Relaxed structures from a DFT study of Ti on C's site in Si2CN4 (Aea2)

They can include metastable forms and reference structures, such as a clean host or a free molecule. Learned potentials proposed many of the starting structures, and made any amorphous part.

A periodic cell (11 C, 48 N, 24 Si and 1 Ti atoms, charge -3, net moment 1 μB), relaxed in HSE06 with forces of up to 0.19 eV/Å left:
84
Lattice="10.9346 0 0 5.4673 -6.963 -7.2743 5.4673 6.963 -7.2743" pbc="T T T"
C 16.381 0.036 -14.298
C 13.68 0.065 -11.851
N 13.808 -1.13 -11.845
N 18.917 1.178 -11.795
N 13.579 1.261 -11.785
C 19.085 -0.015 -11.69
N 19.227 -1.191 -11.525
Si 7.712 -4.017 -9.754
Si 13.13 -4.299 -9.684
Si 10.438 -2.795 -9.695
Si 15.868 -2.841 -9.66
Si 16.941 2.812 -9.653
Si 11.441 2.873 -9.708
Si 8.72 4.222 -9.7
N 10.941 1.254 -9.555
Si 14.206 4.267 -9.589
N 10.847 -1.145 -9.468
C 10.897 0.052 -9.536
N 16.045 -1.16 -9.392
C 16.396 -0.014 -9.43
N 16.741 1.138 -9.42
N 11.646 -3.74 -8.905
N 17.163 -3.692 -8.941
N 14.381 -3.324 -8.929
N 8.931 -3.113 -8.913
N 7.52 3.247 -8.932
N 12.943 3.202 -8.931
N 15.686 3.658 -8.87
N 10.232 3.852 -8.938
N 12.893 0.869 -7.394
Si 6.023 -4.297 -7.281
Si 14.227 -2.943 -7.266
Si 13.013 2.577 -7.303
Si 7.699 2.871 -7.26
Si 10.408 4.182 -7.255
Si 11.451 -4.117 -7.248
Si 8.738 -2.782 -7.242
C 13.381 -0.214 -7.216
N 5.707 -5.883 -7.144
C 8.291 0.061 -7.052
N 8.204 1.257 -7.075
Si 15.678 3.839 -7.141
N 10.972 -5.73 -6.995
N 13.837 -1.305 -7.015
N 8.394 -1.132 -6.99
N 10.836 5.801 -6.986
N 12.972 -3.845 -6.483
N 7.534 -3.734 -6.491
N 15.74 -3.222 -6.523
N 10.262 -3.12 -6.475
N 6.199 3.123 -6.502
N 11.575 3.165 -6.519
N 8.883 3.872 -6.502
N 14.35 3.008 -6.408
N 15.289 5.252 -6.282
Si 14.371 4.279 -5.053
Si 4.93 -2.822 -4.874
Si 13.124 -4.171 -4.802
Si 7.694 -4.074 -4.819
Si 10.402 -2.751 -4.792
Si 6.027 2.807 -4.817
Si 11.518 2.904 -4.813
Si 8.721 4.19 -4.808
N 5.654 1.164 -4.663
N 5.262 -1.194 -4.579
N 10.849 -1.129 -4.58
C 5.467 -0.012 -4.635
C 10.985 0.067 -4.571
N 11.145 1.253 -4.527
N 11.608 -3.753 -4.053
N 6.166 -3.73 -4.092
N 3.418 -3.179 -4.087
N 7.533 3.191 -4.074
N 13.013 3.32 -4.129
N 10.251 3.842 -4.085
N 8.882 -3.069 -4.037
N 4.801 3.722 -4.046
N 7.755 0.996 -2.406
C 2.767 0.096 -2.259
N 2.669 1.286 -2.287
N 2.881 -1.107 -2.206
N 8.728 -1.092 -1.824
C 8.49 0.224 -1.662
Ti 9.955 -0.23 -0.264

A periodic cell (11 C, 48 N, 24 Si and 1 Ti atoms, charge -4), relaxed in HSE06 with forces of up to 0.26 eV/Å left:
84
Lattice="10.9346 0 0 5.4673 -6.963 -7.2743 5.4673 6.963 -7.2743" pbc="T T T"
Ti 12.189 -0.06 -14.296
C 16.415 -0.027 -14.336
C 13.407 0.031 -12.423
N 19.332 -1.191 -11.907
C 19.155 -0.005 -11.908
N 13.862 -1.06 -11.814
N 13.569 1.205 -11.814
N 18.953 1.178 -11.839
Si 7.659 -4.227 -9.664
Si 13.143 -4.149 -9.721
Si 10.4 -2.855 -9.72
Si 15.844 -2.793 -9.708
Si 11.429 2.813 -9.725
Si 16.931 2.819 -9.699
Si 14.185 4.109 -9.694
Si 8.693 4.302 -9.655
N 10.818 -1.218 -9.529
C 10.957 -0.026 -9.531
C 16.381 0.008 -9.472
N 11.077 1.165 -9.46
N 16.692 1.162 -9.482
N 16.105 -1.151 -9.384
N 17.095 -3.666 -8.96
N 8.895 -3.16 -8.964
N 7.483 3.216 -8.951
N 11.63 -3.8 -8.942
N 14.343 -3.206 -8.938
N 12.928 3.19 -8.94
N 10.212 3.743 -8.946
N 15.657 3.668 -8.938
Si 11.465 -4.169 -7.268
Si 5.963 -4.114 -7.276
Si 8.739 -2.808 -7.291
Si 14.178 -2.824 -7.272
Si 7.663 2.822 -7.287
Si 13.094 2.817 -7.271
Si 10.353 4.129 -7.287
Si 15.925 4.056 -7.243
N 13.625 -1.221 -7.084
N 8.534 -1.139 -7.061
C 8.376 0.045 -7.121
C 13.544 -0.026 -7.095
N 8.265 1.236 -7.136
N 13.439 1.168 -7.055
N 11.111 -5.802 -7.022
N 5.563 -5.653 -6.981
N 10.832 5.745 -7.048
N 5.649 5.485 -6.916
N 12.978 -3.816 -6.512
N 7.481 -3.628 -6.519
N 10.25 -3.202 -6.523
N 15.695 -3.024 -6.532
N 6.108 2.852 -6.539
N 11.58 3.169 -6.515
N 14.343 3.716 -6.522
N 8.844 3.821 -6.524
Si 7.658 -4.208 -4.882
Si 14.193 4.109 -4.86
Si 13.144 -4.139 -4.824
Si 4.908 -2.801 -4.842
Si 10.374 -2.824 -4.844
Si 6.017 2.757 -4.834
Si 11.43 2.853 -4.823
Si 8.669 4.323 -4.848
N 5.319 -1.181 -4.575
N 10.789 -1.184 -4.634
C 10.922 0.01 -4.626
N 11.041 1.203 -4.594
C 5.502 -0.007 -4.478
N 5.732 1.162 -4.335
N 6.133 -3.759 -4.103
N 11.61 -3.778 -4.104
N 3.395 -3.151 -4.079
N 8.855 -3.134 -4.107
N 7.508 3.217 -4.102
N 12.947 3.2 -4.09
N 4.766 3.721 -4.112
N 10.206 3.823 -4.109
N 3.036 -1.072 -2.151
C 8.228 -0.015 -2.189
N 2.621 1.173 -2.215
N 8.052 1.171 -2.225
N 8.387 -1.203 -2.124
C 2.413 -0.008 -1.656

A periodic cell (11 C, 48 N, 24 Si and 1 Ti atoms, charge +2), relaxed in DD-RSH-CAM:
84
Lattice="10.9346 0 0 5.4673 -6.963 -7.2743 5.4673 6.963 -7.2743" pbc="T T T"
C 16.374 0.063 -14.32
N 13.657 -1.019 -12.37
N 19.369 -1.104 -12.042
C 19.179 0.073 -11.966
C 13.619 0.145 -11.949
N 18.996 1.248 -11.858
N 13.537 1.282 -11.679
Si 7.661 -4.094 -9.735
Si 13.116 -4.118 -9.675
Si 15.88 -2.863 -9.65
Si 10.371 -2.779 -9.674
Si 16.903 2.762 -9.722
Si 11.384 2.856 -9.686
Si 8.658 4.216 -9.656
Si 14.122 4.178 -9.676
N 10.685 -1.133 -9.481
C 16.448 -0.058 -9.457
C 10.836 0.05 -9.489
N 16.625 1.123 -9.468
N 10.984 1.234 -9.463
N 16.272 -1.236 -9.405
N 15.614 3.651 -8.966
N 17.09 -3.904 -8.927
N 11.614 -3.716 -8.923
N 8.871 -3.198 -8.912
N 14.371 -3.23 -8.921
N 7.46 3.199 -8.944
N 12.893 3.207 -8.932
N 10.179 3.86 -8.938
Si 14.247 -2.88 -7.251
Si 13.021 2.732 -7.282
Si 7.71 2.796 -7.306
Si 15.683 3.924 -7.331
Si 10.38 4.215 -7.273
Si 6.087 -4.391 -7.244
Si 11.456 -4.081 -7.248
Si 8.714 -2.805 -7.243
N 6.366 -6.146 -7.1
C 13.683 -0.061 -7.069
N 13.366 1.095 -7.084
N 11.109 -5.731 -7.032
N 8.35 -1.157 -7.045
N 14.009 -1.207 -7.021
C 8.15 0.009 -7.043
N 7.939 1.191 -6.993
N 10.65 5.855 -7.014
Ti 7.183 6.278 -7.022
N 5.936 4.866 -6.649
N 7.518 -3.767 -6.465
N 12.956 -3.725 -6.493
N 15.714 -3.431 -6.488
N 10.228 -3.136 -6.493
N 11.551 3.212 -6.519
N 6.204 3.339 -6.476
N 14.266 3.668 -6.506
N 8.834 3.85 -6.545
Si 4.919 -2.818 -4.872
Si 8.686 4.229 -4.862
Si 14.16 4.2 -4.858
Si 13.123 -4.09 -4.826
Si 7.658 -4.026 -4.788
Si 10.397 -2.738 -4.827
N 5.288 -1.152 -4.782
C 5.48 0.022 -4.784
N 5.675 1.207 -4.773
Si 5.969 2.852 -4.764
Si 11.4 2.887 -4.839
N 10.777 -1.109 -4.595
C 10.921 0.075 -4.605
N 11.076 1.258 -4.563
N 6.138 -3.714 -4.062
N 11.599 -3.739 -4.082
N 3.382 -3.059 -4.065
N 8.871 -3.075 -4.074
N 7.466 3.322 -4.059
N 12.9 3.317 -4.089
N 4.708 3.765 -4.066
N 10.177 3.867 -4.087
N 2.682 1.191 -2.466
N 7.947 1.183 -2.267
C 8.182 0.019 -2.182
C 2.689 0.058 -2.184
N 8.417 -1.15 -2.055
N 2.66 -1.115 -1.758

A periodic cell (11 C, 48 N, 24 Si and 1 Ti atoms, charge +1, net moment 1 μB), relaxed in DD-RSH-CAM with forces of up to 0.17 eV/Å left:
84
Lattice="10.9346 0 0 5.4673 -6.963 -7.2743 5.4673 6.963 -7.2743" pbc="T T T"
C 16.363 0.045 -14.32
N 13.554 -1.076 -12.343
N 19.362 -1.121 -11.982
C 13.589 0.099 -11.968
C 19.172 0.057 -11.953
N 18.982 1.234 -11.883
N 13.56 1.251 -11.746
Si 7.651 -4.092 -9.737
Si 13.129 -4.137 -9.684
Si 10.395 -2.811 -9.703
Si 15.857 -2.824 -9.681
Si 11.41 2.838 -9.671
Si 16.899 2.783 -9.712
Si 8.652 4.174 -9.636
Si 14.175 4.162 -9.644
N 10.703 -1.158 -9.504
C 10.868 0.024 -9.493
C 16.425 -0.036 -9.5
N 16.617 1.135 -9.541
N 16.234 -1.21 -9.426
N 11.035 1.206 -9.449
N 17.087 -3.808 -8.939
N 11.63 -3.737 -8.926
N 8.898 -3.231 -8.93
N 14.36 -3.198 -8.927
N 7.456 3.168 -8.922
N 12.915 3.214 -8.924
N 15.645 3.645 -8.926
N 10.186 3.832 -8.934
Si 11.477 -4.104 -7.254
Si 8.753 -2.821 -7.264
Si 14.225 -2.826 -7.256
Si 7.646 2.732 -7.266
Si 13.073 2.797 -7.263
Si 15.863 3.957 -7.256
Si 10.348 4.196 -7.267
Si 6.063 -4.215 -7.249
N 8.391 -1.196 -7.076
C 8.284 -0.015 -7.084
C 13.662 -0.013 -7.057
N 8.196 1.172 -7.051
Ti 7.037 6.318 -7.054
N 6.292 -5.913 -7.045
N 11.157 -5.758 -7.034
N 13.977 -1.165 -7.03
N 13.347 1.14 -7.047
N 5.599 5.492 -7.034
N 10.588 5.851 -7.015
N 7.533 -3.727 -6.466
N 12.967 -3.717 -6.491
N 15.7 -3.333 -6.487
N 10.246 -3.175 -6.493
N 6.117 2.941 -6.503
N 11.571 3.251 -6.515
N 14.333 3.706 -6.51
N 8.8 3.822 -6.55
Si 8.645 4.194 -4.878
Si 14.186 4.185 -4.87
Si 13.123 -4.099 -4.823
Si 7.67 -4.046 -4.792
Si 4.916 -2.831 -4.836
Si 10.398 -2.75 -4.829
Si 5.966 2.755 -4.804
Si 11.401 2.896 -4.846
N 5.291 -1.196 -4.685
N 10.762 -1.107 -4.635
C 5.484 -0.027 -4.579
C 10.906 0.078 -4.633
N 11.057 1.262 -4.584
N 5.675 1.141 -4.417
N 6.144 -3.758 -4.062
N 11.611 -3.723 -4.08
N 8.887 -3.107 -4.057
N 7.463 3.258 -4.072
N 12.909 3.3 -4.099
N 4.737 3.747 -4.093
N 10.16 3.872 -4.107
N 3.385 -3.098 -4.047
N 2.605 1.175 -2.432
C 2.664 0.029 -2.196
C 8.222 0.014 -2.173
N 8.022 1.19 -2.217
N 8.422 -1.16 -2.09
N 2.661 -1.148 -1.8

A periodic cell (11 C, 48 N, 24 Si and 1 Ti atoms), relaxed in DD-RSH-CAM with forces of up to 0.11 eV/Å left:
84
Lattice="10.9346 0 0 5.4673 -6.963 -7.2743 5.4673 6.963 -7.2743" pbc="T T T"
C 16.378 0.022 -14.338
N 19.645 -1.019 -12.472
C 19.229 0.079 -12.107
N 13.863 -1.135 -11.882
C 13.69 0.046 -11.863
N 18.874 1.173 -11.859
N 13.541 1.23 -11.781
Si 7.677 -4.092 -9.7
Si 13.128 -4.122 -9.678
Si 10.403 -2.789 -9.685
Si 15.873 -2.842 -9.669
Si 16.973 2.753 -9.703
Si 11.451 2.866 -9.685
Si 8.706 4.177 -9.671
N 16.793 1.087 -9.558
Si 14.261 4.151 -9.613
N 10.69 -1.13 -9.499
C 16.45 -0.051 -9.51
C 10.922 0.043 -9.497
N 11.142 1.213 -9.46
N 16.12 -1.192 -9.433
N 11.637 -3.727 -8.912
N 17.121 -3.745 -8.925
N 14.377 -3.258 -8.907
N 8.916 -3.195 -8.913
N 7.511 3.19 -8.915
N 12.941 3.296 -8.92
N 15.693 3.545 -8.921
N 10.218 3.797 -8.92
Si 14.202 -2.814 -7.25
Si 7.731 2.743 -7.258
Si 13.118 2.803 -7.28
Si 15.985 3.908 -7.256
Si 10.388 4.166 -7.253
Si 5.908 -4.21 -7.248
Si 11.447 -4.119 -7.243
Si 8.693 -2.857 -7.24
N 13.383 1.149 -7.167
N 11.109 -5.765 -7.061
N 16.133 -5.696 -7.085
N 13.729 -1.203 -7.086
C 8.293 -0.04 -7.083
C 13.568 -0.026 -7.141
N 8.287 1.151 -7.132
N 5.608 5.444 -7.061
Ti 15.352 6.659 -7.085
N 8.316 -1.229 -6.994
N 10.741 5.807 -7.025
N 7.475 -3.822 -6.497
N 12.969 -3.775 -6.496
N 10.217 -3.189 -6.473
N 15.717 -3.067 -6.502
N 6.197 2.868 -6.488
N 11.64 3.243 -6.502
N 14.417 3.617 -6.52
N 8.891 3.774 -6.491
Si 14.276 4.173 -4.921
Si 7.66 -4.114 -4.814
Si 13.116 -4.093 -4.826
Si 4.925 -2.786 -4.832
Si 10.388 -2.752 -4.816
Si 6.022 2.758 -4.795
Si 11.491 2.892 -4.831
Si 8.726 4.184 -4.831
N 10.756 -1.108 -4.622
C 11.004 0.061 -4.627
N 11.255 1.227 -4.591
N 5.245 -1.161 -4.505
C 5.456 0.006 -4.461
N 5.67 1.174 -4.344
N 6.149 -3.735 -4.073
N 11.618 -3.729 -4.076
N 3.422 -3.197 -4.066
N 7.515 3.217 -4.06
N 12.981 3.394 -4.079
N 4.798 3.787 -4.09
N 10.229 3.782 -4.075
N 8.865 -3.074 -4.044
C 2.722 0.037 -2.276
N 2.571 1.218 -2.331
N 2.891 -1.144 -2.21
N 7.947 1.126 -2.249
C 8.322 0.024 -2.073
N 8.764 -1.086 -1.755

A periodic cell (11 C, 48 N, 24 Si and 1 Ti atoms, charge -1, net moment 1 μB), relaxed in DD-RSH-CAM:
84
Lattice="10.9346 0 0 5.4673 -6.963 -7.2743 5.4673 6.963 -7.2743" pbc="T T T"
C 16.37 0.024 -14.331
N 19.597 -1.038 -12.476
C 19.211 0.066 -12.119
N 13.861 -1.14 -11.871
C 13.682 0.04 -11.87
N 18.873 1.167 -11.859
N 13.533 1.226 -11.804
Si 13.142 -4.233 -9.674
Si 7.678 -4.084 -9.699
Si 15.859 -2.854 -9.668
Si 10.421 -2.798 -9.687
Si 16.958 2.753 -9.703
Si 11.452 2.87 -9.689
Si 8.701 4.176 -9.676
N 16.795 1.079 -9.567
Si 14.251 4.209 -9.603
N 10.707 -1.134 -9.491
C 16.445 -0.057 -9.517
C 10.922 0.041 -9.503
N 11.125 1.216 -9.477
N 16.11 -1.196 -9.439
N 11.64 -3.746 -8.917
N 17.126 -3.734 -8.925
N 14.372 -3.275 -8.914
N 8.922 -3.188 -8.917
N 7.504 3.193 -8.922
N 12.937 3.291 -8.926
N 15.68 3.535 -8.927
N 10.21 3.796 -8.921
Si 11.449 -4.123 -7.251
Si 14.2 -2.829 -7.265
Si 7.719 2.757 -7.26
Si 13.111 2.796 -7.29
Si 15.967 3.926 -7.265
Si 10.382 4.167 -7.252
Si 5.916 -4.198 -7.243
Si 8.704 -2.846 -7.243
C 13.543 -0.04 -7.158
N 13.338 1.131 -7.19
Ti 15.317 6.713 -7.191
N 13.72 -1.215 -7.097
C 8.303 -0.025 -7.094
N 8.288 1.165 -7.145
N 11.085 -5.762 -7.035
N 16.192 -5.683 -7.044
N 8.336 -1.214 -7.009
N 5.561 5.453 -7.029
N 10.73 5.808 -7.028
N 7.484 -3.795 -6.495
N 12.969 -3.782 -6.498
N 10.225 -3.182 -6.477
N 15.717 -3.051 -6.507
N 6.191 2.877 -6.498
N 11.632 3.24 -6.504
N 14.412 3.574 -6.512
N 8.884 3.78 -6.489
Si 14.274 4.166 -4.931
Si 7.664 -4.107 -4.814
Si 13.116 -4.107 -4.83
Si 4.922 -2.782 -4.836
Si 10.384 -2.758 -4.813
Si 6.017 2.765 -4.804
Si 11.489 2.889 -4.831
Si 8.71 4.17 -4.82
N 10.764 -1.113 -4.625
C 11.004 0.056 -4.626
N 11.262 1.222 -4.596
N 5.241 -1.164 -4.489
C 5.427 0.01 -4.473
N 5.591 1.186 -4.397
N 6.147 -3.733 -4.078
N 11.618 -3.735 -4.079
N 3.419 -3.2 -4.07
N 7.507 3.198 -4.059
N 12.979 3.389 -4.079
N 4.796 3.796 -4.091
N 10.225 3.775 -4.077
N 8.867 -3.08 -4.046
C 2.72 0.04 -2.278
N 7.898 1.055 -2.338
N 2.575 1.223 -2.326
N 2.883 -1.143 -2.221
N 8.783 -1.116 -1.69
C 8.453 0.125 -1.724

A periodic cell (11 C, 48 N, 24 Si and 1 Ti atoms, charge -2), relaxed in DD-RSH-CAM with forces of up to 0.11 eV/Å left:
84
Lattice="10.9346 0 0 5.4673 -6.963 -7.2743 5.4673 6.963 -7.2743" pbc="T T T"
C 16.367 0.012 -14.357
Ti 10.396 -0.099 -13.264
C 19.493 0.204 -12.373
N 19.777 -1.061 -12.026
N 13.824 -1.142 -11.873
C 13.691 0.048 -11.9
N 13.542 1.229 -11.87
N 18.664 1.015 -11.813
Si 13.154 -4.169 -9.683
Si 7.674 -4.116 -9.683
Si 10.426 -2.84 -9.706
Si 15.884 -2.848 -9.655
Si 11.426 2.838 -9.704
Si 16.913 2.773 -9.697
Si 8.683 4.132 -9.71
Si 14.18 4.104 -9.682
N 11.063 1.18 -9.552
N 10.826 -1.195 -9.51
N 16.211 -1.21 -9.45
C 10.935 -0.007 -9.539
C 16.429 -0.038 -9.47
N 16.627 1.131 -9.423
N 11.652 -3.773 -8.928
N 17.112 -3.779 -8.897
N 8.932 -3.196 -8.923
N 14.372 -3.227 -8.919
N 7.465 3.211 -8.922
N 12.915 3.192 -8.926
N 15.63 3.607 -8.943
N 10.189 3.76 -8.927
Si 11.479 -4.146 -7.258
Si 8.788 -2.766 -7.267
Si 14.179 -2.83 -7.252
Si 7.653 2.839 -7.259
Si 13.086 2.796 -7.256
Si 15.836 4.061 -7.275
Si 10.37 4.158 -7.263
Si 6.004 -4.108 -7.173
N 16.206 5.628 -7.171
N 11.033 -5.769 -7.081
N 13.676 -1.22 -7.097
N 8.555 -1.103 -7.127
C 13.51 -0.043 -7.113
C 8.333 0.064 -7.105
N 13.314 1.13 -7.096
N 10.75 5.791 -7.06
N 8.137 1.234 -7.042
N 5.717 -5.57 -6.546
N 12.984 -3.822 -6.505
N 7.535 -3.598 -6.488
N 10.279 -3.169 -6.497
N 15.71 -3.009 -6.525
N 6.14 3.061 -6.508
N 11.588 3.211 -6.496
N 14.336 3.63 -6.48
N 8.864 3.818 -6.496
Si 7.65 -4.097 -4.864
Si 14.251 4.241 -4.86
Si 13.11 -4.298 -4.833
Si 4.881 -2.812 -4.834
Si 10.413 -2.804 -4.816
Si 6.012 2.771 -4.834
Si 11.481 2.864 -4.816
Si 8.72 4.175 -4.821
N 10.747 -1.145 -4.607
C 10.961 0.029 -4.612
N 11.177 1.203 -4.587
N 5.12 -1.166 -4.482
C 5.443 -0.022 -4.534
N 5.766 1.125 -4.53
N 11.618 -3.768 -4.076
N 6.163 -3.694 -4.072
N 3.406 -3.288 -4.08
N 8.891 -3.175 -4.087
N 7.51 3.205 -4.073
N 12.964 3.313 -4.061
N 4.786 3.695 -4.072
N 10.222 3.772 -4.065
N 2.886 -1.176 -2.257
C 2.725 0.007 -2.272
N 2.593 1.194 -2.278
N 8.357 -1.209 -2.204
C 8.204 -0.03 -2.218
N 8.031 1.153 -2.208

A periodic cell (11 C, 48 N, 24 Si and 1 Ti atoms, charge -3, net moment 1 μB), relaxed in DD-RSH-CAM with forces of up to 0.12 eV/Å left:
84
Lattice="10.9346 0 0 5.4673 -6.963 -7.2743 5.4673 6.963 -7.2743" pbc="T T T"
C 16.381 0.027 -14.32
N 13.839 -1.125 -11.879
C 13.679 0.059 -11.881
N 13.546 1.244 -11.82
N 18.881 1.182 -11.822
C 19.073 -0.003 -11.735
N 19.232 -1.17 -11.592
Si 13.146 -4.285 -9.669
Si 7.707 -4.027 -9.741
Si 10.439 -2.806 -9.691
Si 15.873 -2.831 -9.652
Si 11.44 2.867 -9.701
Si 8.716 4.21 -9.687
N 10.981 1.236 -9.571
Si 16.937 2.819 -9.647
Si 14.205 4.266 -9.576
N 10.811 -1.144 -9.484
C 10.9 0.044 -9.547
C 16.396 -0.003 -9.463
N 16.731 1.143 -9.453
N 16.056 -1.144 -9.432
N 11.658 -3.731 -8.895
N 17.168 -3.668 -8.927
N 14.39 -3.305 -8.912
N 8.944 -3.151 -8.9
N 7.508 3.249 -8.914
N 12.933 3.208 -8.915
N 15.681 3.651 -8.854
N 10.218 3.822 -8.922
N 12.904 0.888 -7.378
Si 6.012 -4.261 -7.267
Si 14.226 -2.915 -7.255
Si 13.009 2.591 -7.291
Si 7.694 2.847 -7.251
Si 11.459 -4.122 -7.244
Si 8.742 -2.797 -7.237
C 13.383 -0.191 -7.216
Si 10.398 4.17 -7.247
N 5.671 -5.83 -7.131
C 8.301 0.044 -7.082
N 8.183 1.229 -7.104
Si 15.686 3.805 -7.13
N 11.024 -5.75 -7.019
N 13.833 -1.278 -7.036
N 8.434 -1.138 -7.027
N 10.785 5.803 -7.014
N 12.968 -3.812 -6.472
N 7.524 -3.711 -6.472
N 10.253 -3.156 -6.461
N 15.731 -3.189 -6.504
N 6.199 3.084 -6.485
N 11.582 3.184 -6.505
N 8.883 3.837 -6.486
N 14.339 3.022 -6.4
N 15.331 5.214 -6.291
Si 14.389 4.283 -5.057
Si 4.928 -2.811 -4.855
Si 13.123 -4.157 -4.797
Si 7.69 -4.074 -4.809
Si 10.398 -2.753 -4.789
Si 6.036 2.797 -4.797
Si 11.523 2.904 -4.806
Si 8.726 4.183 -4.801
N 5.239 -1.181 -4.563
N 10.805 -1.118 -4.612
C 5.469 -0.01 -4.608
C 10.975 0.067 -4.601
N 5.679 1.154 -4.628
N 11.165 1.241 -4.562
N 6.169 -3.714 -4.077
N 3.424 -3.189 -4.069
N 7.532 3.208 -4.054
N 13.009 3.327 -4.109
N 10.246 3.818 -4.067
N 11.619 -3.723 -4.037
N 8.893 -3.093 -4.019
N 4.802 3.711 -4.041
N 7.792 1.018 -2.396
C 2.749 0.08 -2.265
N 2.618 1.259 -2.296
N 2.893 -1.113 -2.211
N 8.731 -1.093 -1.831
C 8.507 0.226 -1.669
Ti 9.965 -0.222 -0.255

A periodic cell (11 C, 48 N, 24 Si and 1 Ti atoms, charge -4), relaxed in DD-RSH-CAM with forces of up to 0.11 eV/Å left:
84
Lattice="10.9346 0 0 5.4673 -6.963 -7.2743 5.4673 6.963 -7.2743" pbc="T T T"
C 16.416 -0.017 -14.351
Ti 12.15 -0.073 -14.314
C 13.381 0.014 -12.453
N 19.341 -1.192 -11.926
N 13.849 -1.078 -11.863
C 19.15 -0.015 -11.931
N 13.536 1.187 -11.856
N 18.933 1.159 -11.879
Si 13.153 -4.153 -9.706
Si 10.407 -2.846 -9.703
Si 15.851 -2.793 -9.699
Si 11.431 2.824 -9.712
Si 16.936 2.812 -9.689
Si 14.195 4.103 -9.686
Si 7.664 -4.229 -9.649
Si 8.685 4.295 -9.645
N 10.779 -1.196 -9.529
C 10.95 -0.015 -9.538
C 16.377 0.008 -9.501
N 11.098 1.167 -9.482
N 16.701 1.151 -9.511
N 16.083 -1.139 -9.425
N 11.649 -3.775 -8.925
N 17.117 -3.627 -8.941
N 8.916 -3.189 -8.94
N 14.362 -3.225 -8.921
N 7.482 3.21 -8.932
N 12.924 3.212 -8.923
N 15.654 3.638 -8.923
N 10.207 3.742 -8.929
Si 11.476 -4.162 -7.258
Si 5.983 -4.071 -7.262
Si 8.755 -2.808 -7.278
Si 14.187 -2.819 -7.263
Si 7.669 2.812 -7.275
Si 13.095 2.816 -7.262
Si 10.359 4.136 -7.275
Si 15.922 4.049 -7.236
N 13.671 -1.206 -7.105
N 8.561 -1.138 -7.086
C 8.369 0.034 -7.13
C 13.544 -0.023 -7.114
N 8.215 1.21 -7.138
N 13.393 1.158 -7.084
N 10.794 5.767 -7.063
N 11.145 -5.803 -7.049
N 5.62 -5.612 -6.989
N 5.573 5.51 -6.956
N 12.979 -3.791 -6.494
N 7.492 -3.599 -6.497
N 10.255 -3.218 -6.503
N 15.692 -3.027 -6.509
N 6.131 2.899 -6.513
N 11.596 3.201 -6.497
N 14.355 3.675 -6.499
N 8.862 3.787 -6.511
Si 7.658 -4.213 -4.874
Si 13.15 -4.145 -4.814
Si 4.91 -2.796 -4.824
Si 10.382 -2.827 -4.83
Si 6.022 2.765 -4.818
Si 11.439 2.852 -4.814
Si 14.2 4.103 -4.849
Si 8.673 4.308 -4.844
N 5.272 -1.163 -4.578
N 10.754 -1.173 -4.647
C 10.924 0.009 -4.643
N 11.075 1.192 -4.625
C 5.484 -0.001 -4.494
N 5.732 1.16 -4.378
N 11.627 -3.762 -4.085
N 6.147 -3.732 -4.083
N 3.41 -3.18 -4.059
N 8.877 -3.173 -4.088
N 7.509 3.216 -4.081
N 12.948 3.209 -4.071
N 4.769 3.719 -4.09
N 10.204 3.801 -4.092
N 8.416 -1.196 -2.164
N 3.002 -1.084 -2.161
C 8.231 -0.019 -2.204
N 2.584 1.164 -2.206
N 8.028 1.157 -2.227
C 2.396 -0.019 -1.658

A periodic cell (12 C, 48 N and 24 Si atoms), relaxed in DD-RSH-CAM with forces of up to 0.32 eV/Å left:
84
Lattice="10.9346 0 0 5.4673 -6.963 -7.2743 5.4673 6.963 -7.2743" pbc="T T T"
C 10.938 -0.012 -14.347
C 16.402 0.004 -14.345
N 13.859 -1.175 -11.9
N 19.324 -1.174 -11.921
C 13.67 0.001 -11.919
C 19.141 0.004 -11.933
N 13.481 1.178 -11.896
N 18.957 1.181 -11.906
Si 7.676 -4.15 -9.701
Si 13.136 -4.148 -9.695
Si 10.404 -2.816 -9.694
Si 15.874 -2.829 -9.694
Si 11.459 2.821 -9.694
Si 16.931 2.806 -9.695
Si 8.723 4.143 -9.689
Si 14.198 4.141 -9.692
N 10.748 -1.175 -9.482
N 16.221 -1.191 -9.468
C 10.929 0.003 -9.499
C 16.405 -0.014 -9.498
N 11.108 1.181 -9.477
N 16.589 1.164 -9.489
N 11.634 -3.759 -8.936
N 17.105 -3.776 -8.937
N 8.902 -3.207 -8.936
N 14.369 -3.208 -8.935
N 7.5 3.185 -8.937
N 12.963 3.202 -8.935
N 15.699 3.745 -8.937
N 10.231 3.768 -8.935
Si 6.004 -4.158 -7.267
Si 11.467 -4.142 -7.269
Si 8.733 -2.821 -7.27
Si 14.206 -2.821 -7.269
Si 7.669 2.812 -7.268
Si 13.128 2.813 -7.27
Si 15.869 4.134 -7.272
Si 10.397 4.152 -7.269
N 5.68 -5.802 -7.051
N 11.143 -5.785 -7.052
N 8.396 -1.179 -7.053
N 13.903 -1.173 -7.05
C 8.201 -0.004 -7.067
C 13.67 -0.004 -7.075
N 13.436 1.165 -7.06
N 16.197 5.778 -7.055
N 8.005 1.172 -7.039
N 10.727 5.794 -7.049
N 7.505 -3.764 -6.51
N 12.966 -3.747 -6.511
N 10.234 -3.206 -6.509
N 15.706 -3.217 -6.51
N 6.167 3.199 -6.51
N 11.629 3.212 -6.513
N 14.367 3.746 -6.512
N 8.898 3.759 -6.511
Si 7.671 -4.144 -4.842
Si 13.141 -4.142 -4.846
Si 4.938 -2.819 -4.845
Si 10.408 -2.817 -4.844
Si 5.993 2.816 -4.843
Si 11.463 2.821 -4.847
Si 8.728 4.145 -4.844
Si 14.197 4.145 -4.848
C 10.938 0.002 -4.652
N 5.278 -1.178 -4.633
N 10.756 -1.176 -4.636
C 5.466 -0.001 -4.649
N 5.654 1.176 -4.623
N 11.12 1.18 -4.628
N 6.168 -3.757 -4.084
N 11.637 -3.763 -4.086
N 3.433 -3.196 -4.084
N 8.903 -3.2 -4.086
N 7.496 3.204 -4.086
N 12.964 3.21 -4.089
N 4.764 3.76 -4.086
N 10.232 3.757 -4.087
N 2.579 1.176 -2.258
N 2.893 -1.187 -2.159
N 8.403 -1.179 -2.186
C 2.734 -0.008 -2.225
C 8.202 -0.005 -2.223
N 8.001 1.17 -2.219
